Benchmark for hcp Hf (P63/mmc)

C44: measured: 55.7 GPa (single crystal, 300 K); 57.9 GPa (hcp, single crystal, 173 K, contains 4.1 mass% Zr) | calculated: MACE-MPA-0 (machine-learned potential) 56.66 GPa; r2SCAN 61 GPa; OFR2 57.8 GPa; PBE 53.73 GPa; HSE06 74.4 GPa; PBEsol 51.93 GPa; B3LYP 68 GPa; LDA 46.4 GPa; vdW-DF-cx 52.2 GPa; HSEsol 74 GPa; PET-OMAD-S (machine-learned potential) 41.09 GPa; PBE0 79.5 GPa; rev-vdW-DF2 50.6 GPa; MS2 57.2 GPa
Transverse speed of sound: measured: 2000 m/s, or 2 km/s (hcp) | calculated: LDA 1.94 km/s; rev-vdW-DF2 2.02 km/s; revPBE+D3 2.1 km/s; r2SCAN 2.16 km/s; OFR2 2.11 km/s; BEEF-vdW 2.1 km/s; revTPSS 2.09 km/s; PBE 2.057 km/s; PBEsol 2.021 km/s; RPBE 2.09 km/s; BLYP 1.95 km/s; r²SCAN+D4 2.16 km/s; PBE+D3 2.07 km/s; vdW-DF3-opt2 2.01 km/s
Lattice thermal conductivity at 300 K: measured: 23 W/(m K) (thermal conductivity, hexagonal); 23.1 W/(m K) (thermal conductivity, 293 K) | calculated: r2SCAN 18 W/(m K)
Poisson's ratio: measured: 0.289 (hcp); 0.28 (polycrystal average from elastic constants) | calculated: r2SCAN 0.262; vdW-DF3-opt2 0.293; PBE 0.28; HSE06 0.233; LDA 0.307; MACE-MPA-0 (machine-learned potential) 0.314; r²SCAN+D4 0.264; rVV10 0.284; PET-OMat-S (machine-learned potential) 0.267; PBE0 0.22; revPBE+D3 0.272; PBEsol 0.29; OFR2 0.274; PET-MAD-S 1.6 (machine-learned potential) 0.248
Band gap: measured: 0 eV (hcp, a metal, no gap) | calculated: PW91 0.00 eV; WC 0.00 eV; r2SCAN 0.00 eV; BEEF-vdW 0.00 eV; optB88-vdW 0.00 eV; AM05 0.00 eV; HSE06 0.00 eV; rMS-RPBEl 0.00 eV; SCAN 0.00 eV; vdW-DF-cx 0.00 eV; PBE 0.00 eV; PBEsol 0.00 eV; rSCAN 0.00 eV; LDA 0.00 eV
Resistivity at 300 K: measured: 35.1 μΩ cm (hcp, 293 K); 29.4 μΩ cm (273 K) | calculated: PBEsol + spin-orbit coupling 34 μΩ cm; PBEsol 29.67 μΩ cm; r2SCAN 27.36 μΩ cm
Cohesive energy: measured: 6.44 eV per atom (hexagonal); 619.2 kJ/mol, or 6.418 eV per atom (atomisation enthalpy) | calculated: PBE 6.41 eV/atom; r2SCAN 6.36 eV/atom; r²SCAN+rVV10 6.69 eV/atom
Shear modulus: measured: 55.8 GPa (polycrystal average from elastic constants); 56 GPa (293 K) | calculated: revPBE+D3 60.3 GPa; PBE 55.9 GPa; vdW-DF-cx 56.6 GPa; PBEsol 56.19 GPa; PBE0 79 GPa; r2SCAN 62 GPa; HSE06 72.1 GPa; RPBE 55.8 GPa; optB86b-vdW 55.7 GPa; HSEsol 72.7 GPa; SCAN 54 GPa; AM05 57.5 GPa; LDA 53.5 GPa; rVV10 56.3 GPa
Debye temperature: measured: 254 K; 252 K (compiled low-temperature limit) | calculated: rVV10 243 K; RPBE 243 K; PBE+D3 246 K; HSE06+D3 280 K; HSE06 274 K; PBE0 286 K; MACE-MPA-0 (machine-learned potential) 230.9 K; LDA 234 K; r²SCANh 270 K; BEEF-vdW 246 K; PET-OMAD-S (machine-learned potential) 216.8 K; r2SCAN 254 K; PBE 241.6 K; PBEsol 241.2 K
Density: measured: 13.31 g/cm³ (hexagonal, 298 K); 13.1 g/cm³ (α, 300 K); 13.3 g/cm³ (hcp (A3 type), 293 K, X-ray density) | calculated: HSE06 13.03 g/cm³; LDA 14.18 g/cm³; r²SCAN+rVV10 13.42 g/cm³; r2SCAN 13.32 g/cm³; PBE 13.2 g/cm³; PBEsol 13.76 g/cm³